Simulation summary

- alpha-ditantalum carbide (P-3m1): GGA-PBEsol volume 13.6 Å³ per atom; vs observed: volume = 13.77 Å³/atom (293 K, diffraction)
- α-sodium cobalt oxide: PET-OMAD-S (machine-learned potential) volume 9.3 Å³ per atom
- L10 PtCd: r²SCAN volume 17.1 Å³ per atom
- SrGaSnH (P3m1), +4.5% uniaxial strain along [0001]: PBE+D3 volume 22.9 Å³ per atom; vs observed: unstrained SrGaSnH (P3m1): volume = 22.59 Å³/atom (diffraction)
- GaBP2 (P-4m2), under an applied pressure of 1.5 GPa: GGA-PBEsol volume 15.3 Å³ per atom
- cristobalite-type boron arsenate (I-4), under an applied pressure of 6 GPa: r²SCAN volume 10.5 Å³ per atom; vs observed: BAsO4 (I-4) at ambient pressure: volume = 11.26 Å³/atom (diffraction)
- RbTlO2 (R-3m): GGA-PBEsol volume 16.6 Å³ per atom
- rocksalt yttrium monosulphide (Fm-3m), uniaxial strain ε = +2% along [110]: PET-OMat-S (machine-learned potential) volume 21.2 Å³ per atom; vs observed: unstrained YS (Fm-3m): volume = 20.65 Å³/atom (diffraction)
- rocksalt lutetium monosulfide, (001) in-plane biaxial strain of -0.75%: GGA-PBEsol volume 18.4 Å³ per atom; vs observed: unstrained LuS (Fm-3m): volume = 18.82 Å³/atom (diffraction)
- Hf2NbCN2 (P3m1): GGA-PBEsol volume 11.4 Å³ per atom
- cobalt monotelluride (CoTe) (P6_3/mmc): GGA-PBEsol volume 16.7 Å³ per atom
- Be2TeS (P-4m2): GGA-PBEsol volume 17.9 Å³ per atom
- 6H-carborundum (P6_3mc), uniaxial strain ε = +1.6% along [0001]: MEAM (force field) volume 10.5 Å³ per atom; vs observed: unstrained SiC (6-layer polytype, P63mc): volume = 10.36 Å³/atom (diffraction)
- rocksalt titanium(III) nitride, under an applied pressure of 3 GPa: r²SCAN volume 9.4 Å³ per atom; vs observed: TiN (Fm-3m) at ambient pressure: volume = 9.51 Å³/atom (diffraction)
- lonsdaleite germanium: Tersoff (force field) volume 22.6 Å³ per atom; vs observed: Ge (Fd-3m): volume = 22.63 Å³/atom (diffraction)
- CdZnTe2 (P-4m2): MS2 volume 31.2 Å³ per atom
- bromargyrite (silver monobromide): MACE-MPA-0 (machine-learned potential) volume 25.0 Å³ per atom; vs observed: volume = 24.04 Å³/atom (diffraction)
- B2 TiRu (Pm-3m): PET-OMAD-S (machine-learned potential) volume 14.1 Å³ per atom; vs observed: volume = 14.42 Å³/atom (diffraction)
- InAl2BN4 (P-42m): PET-MAD-S 1.6 (machine-learned potential) volume 10.2 Å³ per atom
- aluminium (Al) (Fm-3m): SCAN volume 16.1 Å³ per atom; vs observed: volume = 16.60 Å³/atom (diffraction)
- L12 Ni3Sn (Pm-3m): GGA-PBEsol volume 12.4 Å³ per atom; vs observed: volume = 13.03 Å³/atom (diffraction)
- WC-type NbN (P-6m2), -1% uniaxial strain along [11-20]: GGA-PBE volume 10.9 Å³ per atom; vs observed: unstrained NbN (P-6m2): volume = 10.44 Å³/atom (diffraction)
- rock-salt BaS (Fm-3m): PET-OMAD-S (machine-learned potential) volume 31.9 Å³ per atom; vs observed: volume = 32.58 Å³/atom (diffraction)
- SrMg2N2 (P-3m1): r²SCAN volume 14.3 Å³ per atom